Simulation summary

## Bi2SeS2 (space group Pnma)
r2SCAN+rVV10 results
density: 7.14 g/cm³
energy above competing phases: 4 meV/atom
cohesive energy: 3.23 eV/atom

## RbIO3 (space group R3m)
r2SCAN results
volume: 18.7 Å³ per atom
measured: RbIO3 (Pm-3m): volume 18.47 Å³/atom (diffraction)

## Eu2YAgSe4 (space group I4/mmm)
r2SCAN results
formation energy: -1.84 eV per atom

## CsRhO2 (space group C2/m)
r2SCAN results
shear modulus: 14 GPa
Young's modulus: 36 GPa

## Cs5Nb2S4Br9 (space group Immm)
r2SCAN+rVV10 results
formation energy: -1.55 eV per atom

## zircon-type samarium chromate(V)
r2SCAN+U results
remark: 4f levels left out
swelling on filling with Li: 5.8 %
mean voltage on filling with Li: 2.49 V
mean binding energy of Li in the voids: 2.49 eV per atom
Li atoms taken up per formula unit: 1
energy above rivals once filled with Li: 92 meV per atom

## Li15Sb2As3 (space group C2/m)
r2SCANh results
volume: 15.6 Å³ per atom

## ScPtP (space group Pnma)
r2SCAN results
energy to give off solid Sc: 2.56 eV per atom

## L12 MnPt3 (space group Pm-3m)
PBE results
largest atomic moment: 3.80 μB
magnetisation: 0.82 T
size of the spin polarisation at Fermi level: 16 %
lead of parallel spins over the best other order: 30 meV per magnetic atom
measured: ordered moment 3.6 μB (for Mn), saturation magnetisation 0.804 T (Cu3Au (L1_2) type, 80 K)

## Ca3Ni3Pt2O12 (space group C2/m)
r2SCAN results
calculated least direct gap: 0.35 eV

## MnFe3CoB5 (space group P21/m)
r2SCAN results
volume: 8.0 Å³ per atom

## Ta4AlC3 MAX phase
r2SCAN+rVV10 results
formation energy: -0.68 eV per atom